DFT results

Crystal & Symmetry & System & Functional & Remark & Result & experiment \\
\hline
Rh2Cu3 & R-3m & +1% biaxial strain in the (0001) plane & DFT-r2SCAN & - & electronic density of states near the Fermi level (within about 0.2 eV) 0.869 states/eV per atom; strain energy E$_{s}$ 3.133 meV atom⁻¹; average in-plane stress (σ$_{xx}$ + σ$_{yy}$)/2 (tensile > 0) 3.704 GPa & - \\
AgZnGaAl2 & I4mm & on the lattice of MgZnGaAl2 & DFT-PBEsol & - & electronic density of states near the Fermi level (within about 0.2 eV) 0.302 states/eV per atom; orientationally averaged unscreened plasma frequency 6.302 eV; Drude ħω_p (ab-plane component) 6.854 eV; ħω_p,c 5.016 eV; ρ × λ (directional average) 12.24 10⁻¹⁶ Ω m²; resistivity–mean free path product in the basal plane 10.68 10⁻¹⁶ Ω m² & - \\
B11 TiAu & - & - & vdW-DF-cx & - & calculated band-gap energy 0.0 eV & - \\
orthorhombic AgScAu$_{2}$Si$_{2}$ & Amm2 & - & PET-MAD-S 1.6 (machine-learned potential) & - & cell volume per atom 17 Å³/atom & - \\
tetragonal ZrIn$_{2}$Ga & I4/mmm & - & DFT (LDA) & without LO-TO splitting & highest-frequency Γ mode without LO–TO splitting 197 cm-1 & - \\
orthorhombic RbSnH & Ama2 & - & DFT-PBEsol & without LO-TO splitting & highest-frequency Γ mode without LO–TO splitting 1504 cm-1 & - \\
hexagonal Mo$_{3}$N & P6$_{3}$22 & - & DFT-r2SCAN & - & electronic density of states near the Fermi level (within about 0.2 eV) 0.646 states/eV per atom & - \\
trigonal Be$_{2}$PbS$_{3}$ & P-3m1 & - & PET-MAD-S 1.6 (machine-learned potential) & - & Hill-averaged shear modulus G$_{H}$ 30.39 GPa; VRH Young's modulus 82.10 GPa; elastic tensor component C$_{11}$ 130.6 GPa; elastic tensor component C$_{12}$ 72.82 GPa; elastic tensor component C$_{13}$ 56.10 GPa; elastic tensor component C$_{33}$ 202.8 GPa & - \\
K2NiF4-type calcium orthosilicate & - & - & rev-vdW-DF2 & without LO-TO splitting & highest-frequency Γ mode without LO–TO splitting 745 cm-1 & - \\
Ba2CdS3 & Immm & - & MACE-MPA-0 (machine-learned potential) & - & cell volume per atom 29 Å³/atom & Ba2CdS3 (Pnma): volume = 27.77 Å³/atom (diffraction) \\
trigonal Cs$_{2}$LiInF$_{6}$ & P-3m1 & - & DFT-PBEsol & - & lowest optical-branch frequency at the BZ center (negative for an imaginary mode) 39.67 cm-1; average ε$_{∞}$ 2.307; polarization-averaged long-wavelength refractive index 1.519; birefringence (n$_{e}$ − n$_{o}$) 0.013 & - \\
tetragonal AgGa$_{3}$As$_{2}$Te$_{2}$ & P-4m2 & - & MS2 & - & cell volume per atom 26 Å³/atom & - \\
orthorhombic Ba$_{4}$PCl$_{5}$ & Immm & - & DFT (LDA) & - & direction-averaged hole mass m$_{h}$ (harmonic mean) 2.433 m_0 & - \\
K2TlVSe4 & I-42m & - & DFT-PBEsol & doubtful & average ε$_{∞}$ 6.839; polarization-averaged long-wavelength refractive index 2.615 & - \\
Ba2Ag2SeTeF2 & P4mm & - & DFT-r2SCAN & - & lowest optical-branch frequency at the BZ center (negative for an imaginary mode) 40.29 cm-1 & - \\
cubic LuZrF$_{6}$ & Fm-3m & - & DFT-r2SCAN & - & lowest optical-branch frequency at the BZ center (negative for an imaginary mode) 47.18 cm-1 & - \\